ReNi5Al (P4/mmm, no. 123); TM (remark: doubtful: it includes the strain energy of another functional's geometry); formation enthalpy 0.05 eV atom⁻¹
Co4AgAl5 (P4/mmm, no. 123); PET-OMat-S (machine-learned potential); lowest ω_opt(Γ) (< 0 if imaginary) 61.53 1/cm
Zr2BiAs (R-3m, no. 166); DFT-PBEsol; K_0 104 GPa
ScTaP2 (P4/mmm, no. 123); PET-OMAD-S (machine-learned potential); lowest ω_opt(Γ) (< 0 if imaginary) 69.40 1/cm
La4Rh4AlIn (C2/m); SevenNet-l3i5 (machine-learned potential); cell volume per atom 23.2 A^3/atom
CS2 (P42/mnm); DD-PBE0+SOC; theoretical direct gap E_g,dir 4.896 eV
LiFeI4 (P2/m, no. 10), spins alternating (010) planes; vdW-DF-cx; net magnetic moment μ 0.00 μB per atom
KSbF6 (R-3, no. 148); hybrid DFT (HSE06); Debye temperature derived from elastic moduli 153.4 K
Sc2FeCo3 (R-3m), -0.8% biaxial strain in the (0001) plane; PBEsol+DMFT; maximum long-time d-shell magnetic moment in the paramagnetic phase 1.143 Bohr magnetons; instantaneous d-shell moment (maximum over sites) 2.039 Bohr magnetons; quasiparticle mass enhancement 2.024
Zr2OsSi2 (C2/m, no. 12); MACE-MPA-0 (machine-learned potential); formation enthalpy -0.86 eV atom⁻¹
K2ScTlCl6 (R3, no. 146), R3 order with 80% unlike pairs; DFT (r2SCAN) (remark: doubtful); CBM effective mass 4.68 m0
Mn6GaSn (P4/mmm, no. 123); SOGGA (remark: not the ground state; doubtful: the cells may be in different spin or electronic states, so their differences needn't come from the stated change); cell volume per atom 12.6 A^3/atom
LaCoO3 (Imma, no. 74), at 3 GPa; SOGGA; theoretical bandgap 0.00 eV; vs experiment: LaCoO3 (rhombohedral distorted perovskite, R-3c) at ambient pressure: band gap 0.6 eV
MnFe5Co2 (I4/mmm, no. 139); DFT (LDA); N(E) within ~0.2 eV of E_F 1.025 states/eV per atom; spin polarisation in the vicinity of the Fermi level 32.18 %; maximum spin magnetic moment on a single atom 2.355 Bohr magnetons
Ti4Se3S (C2); hybrid DFT (HSE06); theoretical bandgap 0.00 eV
Rb3TcO4 (I-42m, no. 121), +2% uniaxial strain along [100], other dimensions held; RS-DDH; theoretical bandgap 3.35 eV